{"formula": "GaAs–GaP alloy (50% GaP) doped with Be to 10^17.1 cm⁻³, grown at 480 °C, anion share 0.6 and a hydrogen partial pressure of 10^−3.5 bar, with a post-growth anneal at 350 °C", "xc": "HSE (33% exact exchange) defect energies in mass action", "log10 of the holes per cm³": 17.08, "supersaturation [eV]": -0.318}
{"formula": "CaLi", "sg": "Pm-3m, No. 221", "xc": "DFT-r2SCAN", "density [g/cm³]": 1.21, "energy above competing phases [meV/atom]": 20, "cohesive energy [eV/atom]": 1.83, "states at Fermi level [per eV per atom]": 0.82}
{"formula": "RhCuK₂Cl₆", "sg": "R-3, No. 148", "case": "temperature: 600, doping: 20", "xc": "a constant relaxation time in r²SCAN", "Seebeck coefficient with 10²⁰ electrons per cm³ at 600 K from the bands alone [μV/K]": -245, "Seebeck coefficient with 10²⁰ holes per cm³ at 600 K from the bands alone [μV/K]": 359}
{"formula": "ThRhC2", "sg": "Amm2", "xc": "DFT-PBEsol", "density [g/cm³]": 10.56, "states at Fermi level [per eV per atom]": 0.57}
{"formula": "Yb3PtN", "sg": "Pm-3m", "xc": "r²SCAN+rVV10", "formation energy [eV/atom]": -1.1}
{"formula": "AgSrBaSi", "sg": "Pmmn, No. 59", "xc": "DFT-PBE", "formation energy [eV/atom]": -0.3}
{"formula": "MoW₂C₃", "sg": "R32, No. 155", "case": "(11-20) surface", "xc": "RPBE", "adsorption energy of whole N2 in RPBE [eV]": -1.14}
{"formula": "BiHfF7", "sg": "P42nm", "xc": "DFT-r2SCAN", "net magnetic moment [μB/atom]": 0.0}
{"formula": "orthorhombic GeS", "sg": "Pnma", "xc": "HSE06+D3", "net magnetic moment [μB/atom]": 0.0}
{"formula": "GaCsF₄", "sg": "Pmmn, No. 59", "case": "anion: F", "xc": "DFT-r2SCAN", "energy of hydrolysis to HF [eV per H₂O]": 0.27}
{"formula": "CdSb₂O₄", "sg": "P2₁/m, No. 11", "xc": "r²SCAN+D4", "formation energy [eV/atom]": -1.4}
{"formula": "MoCsO₂F₃", "sg": "Imma, No. 74", "xc": "DFT-r2SCAN", "net magnetic moment [μB/atom]": 0.0}
{"formula": "⅓ CN + ⅓ F + ⅓ P on the C face of 3C-SiC(111) at −1.5% strain", "xc": "VASP (PBE)", "remark": "counted from the hydrogen-terminated face", "added surface stress [N/m]": -4.53}
{"formula": "HfCs₂O₃", "sg": "Cmcm, No. 63", "xc": "DFT-HSE06", "net magnetic moment [μB/atom]": 0.0}
{"formula": "δ-Ni₃Nb", "xc": "DFT-PBE", "volume [Å³/atom]": 12, "experiment": "volume 12.44 Å³/atom (diffraction)"}
{"formula": "thorium monosulfide", "sg": "Fm-3m, No. 225", "xc": "DFT-PBE", "density [g/cm³]": 9.39, "energy above competing phases [meV/atom]": -213, "cohesive energy [eV/atom]": 6.53, "states at Fermi level [per eV per atom]": 0.68, "experiment": "density 9.56 g/cm³ (cubic), cohesive energy 6.55 eV per atom (heat of atomization)"}